GeP (germanium monophosphide) in P-3m1 by HSE06 → calculated Eg 0.27 eV; vs experiment: GeP (C2/m): band gap = 0.9 eV
ordered Mg0.5Zn0.5Se in R3m by WC → calculated Eg 1.51 eV
cubic potassium cesium antimonide, (001) plane strained biaxially by -3%, remaining dimensions unchanged by HSE06 → calculated Eg 1.85 eV; vs experiment: unstrained CsK2Sb (Fm-3m): band gap = 1.0 eV
N (elemental nitrogen) in C2/c, uniaxial [001] strain of -2% by revPBE0 → calculated Eg 10.40 eV; vs experiment: N2 (Pa-3): optical gap = 8.5 eV (film, 6 K, VUV absorption)
Mg2Pb5S4Se3 in R3m by PBEsol → calculated Eg 0.23 eV
Ca4RuIrRh2N4 in Fmmm by LDA → calculated Eg 0.00 eV
ordered Ba0.5Sr0.5Cu2O2 in I-4m2 by TM → calculated Eg 1.61 eV
CuAgCdSnSe4 in I-4 by r²SCAN → calculated Eg 0.00 eV
N2SeS2O2 in C2/c, at 2 GPa by LDA → calculated Eg 0.87 eV
ZrNbSi2 in P2_1/m by PBEsol → calculated Eg 0.00 eV
ordered Cd0.5Hg0.25Zn0.25S in Pmm2 by DD-r²SCANH → calculated Eg 2.10 eV
B5N4P in I-4 by r²SCAN → calculated Eg 3.52 eV